At the an optimally tuned hybrid with spin-orbit coupling level, LuHfSbO6 (space group P2/c) shows a computed energy band gap of 5.89 eV.
According to HSE, trigonal CsLa3O4F2 (space group P-3m1) has a computed energy band gap of 4.60 eV.
At the HSE level, rhombohedral BiCd3I3 (space group R3m) shows a computed energy band gap of 1.91 eV.
According to r²SCAN, CsTlCl4 (space group I41/a) has a computed energy band gap of 3.06 eV.
According to GW (G0W0@HSE06), cubic LiTaIrIn (space group F-43m) (start: HSE06) has a computed energy band gap of 1.26 eV.
At the r²SCAN level, hexagonal V3Mn2Ge3O (space group P6_3/mcm) shows a computed energy band gap of 0.00 eV.
According to GW (G0W0@r²SCAN), rhombohedral NaNbCl6 (space group R3) (start: r²SCAN) has a computed energy band gap of 4.50 eV.
According to r²SCAN+rVV10, rhombohedral RbBrO3 (space group R3m) has a computed energy band gap of 4.23 eV.
According to HSE, cubic MgGeF6 (space group Fm-3m) has a computed energy band gap of 8.37 eV.
At the HSE06+D3 level, triclinic CdAsO2Cl (space group P1) shows a computed energy band gap of 4.65 eV.
According to G0W0 with spin-orbit coupling, monoclinic Ba2Bi2O2S3 (space group C2/m) has a computed energy band gap of 2.15 eV.
According to HSE, triclinic Re3Se4Cl (space group P-1) has a computed energy band gap of 1.71 eV. In experiments on it, the band gap is 1.58 eV (electronic gap, exfoliated multilayer flakes).
At the HSE level, LiAlSbI7 (space group P21) shows a computed energy band gap of 2.79 eV.
According to r²SCAN+rVV10, rhombohedral LuAgZnTe3 (space group R3m) has a computed energy band gap of 1.26 eV.
According to r²SCAN, CeScSi-type GdTiGe has a computed energy band gap of 0.00 eV.
According to GGA-PBE, tetragonal Li5OI3 (space group P4/m) has a computed energy band gap of 2.40 eV.
According to HSE, orthorhombic CsCu2I3 (space group Cmcm) has a computed energy band gap of 3.60 eV.
According to HSE, hexagonal CsK2Zn3As3 (space group P6_3/mcm) has a computed energy band gap of 1.16 eV.
At the r²SCAN level, Rb2AgFeF6 (space group Fm-3m) shows a computed energy band gap of 1.45 eV.
At the HSE level, trigonal LaCuZnP2 (space group P3m1) shows a computed energy band gap of 0.45 eV.
At the an optimally tuned hybrid with spin-orbit coupling level, defect chalcopyrite CdGa2S4 (space group I-4) shows a computed energy band gap of 3.85 eV. When it is measured, the band gap is 3.44 eV (defect chalcopyrite, 298 K).
According to GW (G0W0@r²SCAN), palmierite-type Ba3Nb2O8 (space group R-3m) (start: r²SCAN) has a computed energy band gap of 6.63 eV.
At the DD-RSH-CAM with spin-orbit coupling level, orthorhombic CsInSnCl6 (space group Pna2_1) shows a computed energy band gap of 5.93 eV.
According to r²SCAN+U, monoclinic BaCo2(PO4)2 (space group P2_1/c) has a computed energy band gap of 3.84 eV.
At the r²SCAN+rVV10 level, BiSI (space group I41md) shows a computed energy band gap of 2.11 eV. Measurements on BiSI (Pnma) find a band gap of 1.63 eV (band-edge photoluminescence peak at room temperature).
According to GGA-PBE, BaCrSe2 (space group P4/nmm) has a computed energy band gap of 0.00 eV.
At the r²SCAN+U level, NaNi2TeO6 (space group C2) shows a computed energy band gap of 0.80 eV.
At the r²SCAN+rVV10 level, Rb3GdBr6 (space group C2) shows a computed energy band gap of 3.72 eV.
According to GGA-PBE, rhombohedral MnHf(BO3)2 (space group R-3) has a computed energy band gap of 2.64 eV.
At the HSE level, triclinic AcICl3 (space group P-1) shows a computed energy band gap of 2.69 eV.
According to r²SCANh, PbS (space group Cmcm) has a computed energy band gap of 1.77 eV. Experiment gives PbS (phase not stated) a band gap of 0.41 eV (direct, bulk).
At the r²SCAN level, triclinic LiCaC2N (space group P1) shows a computed energy band gap of 2.74 eV.